DFT results

CeRbSe₄Sn in P4/nbm by HSE06 hybrid DFT -> theoretical minimum vertical gap between the valence and conduction bands 2.07 eV, theoretical electronic band gap Eg with SOC included 2.00 eV
magnesium scandium selenide spinel by HSE06 hybrid DFT -> theoretical minimum vertical gap between the valence and conduction bands 2.03 eV [experiment: band gap = 2.3 eV (powder, optical absorption)]
PbPt₆Sn in Fm3̄m by r2SCAN meta-GGA -> volume per atom 16.7 Å³/atom
luzonite-type Ga₀.₇₅Al₀.₂₅As by HSE06 hybrid DFT -> theoretical minimum vertical gap between the valence and conduction bands 1.74 eV, theoretical electronic band gap Eg with SOC included 1.63 eV [experiment: Ga0.75Al0.25As (alloy, F-43m): band gap = 1.81 eV (film, 300 K, direct, reflectivity)]
Ca2Pt3Ga in R-3m, (0001) surface, sites: 2 by RPA, on RPBE's structures -> CO adsorption energy E_ads calculated within the random-phase approximation (RPA) -1.24 eV
Al₁₅As₁₅S₁₆Si₂Zn₁₆ in R3m by r2SCANh -> density ρ 3.85 g/cm³
Mo₂O₁₁Ta₂ in R3̄m by r2SCAN+rVV10 -> formation energy per atom -2.56 eV per atom
half-Heusler TaCoSn in F-43m, (331) surface, no spin by DFT (PBEsol) (remark: may be polar) -> surface energy 2.57 J/m^2